Simulation summary

When intermetallic TaCu₂ in Fd3̄m is calculated with MACE-MPA-0 (machine-learned potential), the formation energy is 0.13 eV per atom.

We ran r2SCAN on rubidium lead phosphide (RbPbP) in P6₃mc and found that its hole mass (harmonic mean over directions) is 0.485 m_e.

As measured, unstrained YN (Fm-3m) has a band gap of 1.5 eV. When rock-salt YN in Fm-3m (+2% uniaxial strain along [001], other dimensions held) is calculated with LDA, the computed band gap is 0.00 eV.

When ilmenite-type ZnSiO3 in R-3 (+1.2% uniaxial strain along [0001]) is calculated with PBEsol (remark: doubtful), the hole mass (harmonic mean over directions) is 2.565 m_e.

When lithium lead niobium oxide (Li₂PbNb₂O₇) in I4/mmm is calculated with WC, the hole mass (harmonic mean over directions) is 1.142 m_e.

When ScBi₂O₄Cl in P4/mmm is calculated with HSE06, the formation energy is -1.98 eV per atom.

When Ti2TaAl3 in Cmmm is calculated with AM05, the density of states within about 0.2 eV of the Fermi level is 0.673 states/eV per atom.

We ran r2SCAN on Zn4AlGaO7 in P63/mmc (+3% biaxial strain in the (0001) plane) and found that its energy relative to the unstrained cell is 18.32 meV/atom and its mean in-plane stress, positive in tension is 8.846 GPa.

We ran PBEsol on spinel lithium molybdate (remark: without LO-TO splitting) and found that its highest zone-center phonon is 891 cm⁻¹.

Measurements on unstrained UIr (P21/c) find an ordered moment of 0.6 μB (for U). When UIr in P21/c (+4.5% uniaxial strain along [010]) is calculated with optPBE-vdW, the density of states within about 0.4 eV of the Fermi level is 2.460 states/eV per atom, the spin polarisation near the Fermi level is 48.09 % and the largest spin moment on one atom is 1.480 μB.

When PbAu₂SiSe₄ in I222 is calculated with PBEsol (remark: doubtful: it relaxed to a cell whose proportions differ from the given one's by over 8%), the hole mass (harmonic mean over directions) is 0.380 m_e.

We ran PBEsol+DMFT on intermetallic CrAg₂ in Cmcm (fixed CrPt₂ cell) and found that its largest lasting moment of a d shell in the paramagnet is 4.399 μB and its largest instantaneous moment of a d shell is 4.473 μB.

We ran r2SCAN+rVV10 on MnSeSN₃Cl₂ in P1̄ and found that its formation energy is -0.13 eV per atom.

We ran SevenNet-0 (machine-learned potential) on intermetallic MnAu₃In in P2₁/m and found that its volume is 18.3 Å³ per atom.

When MgLu3Rh3Cu2 in Amm2 (+1.6% biaxial strain in the (001) plane, other dimensions held) is calculated with r2SCAN, the density of states within about 0.2 eV of the Fermi level is 0.407 states/eV per atom, the energy relative to the unstrained cell is 6.156 meV/atom and the mean in-plane stress, positive in tension is 3.769 GPa.

We ran SCAN on L12 Fe₃Ga in Pm3̄m ([110] axis strained by +2%, remaining dimensions unchanged) and found that its computed band gap is 0.00 eV.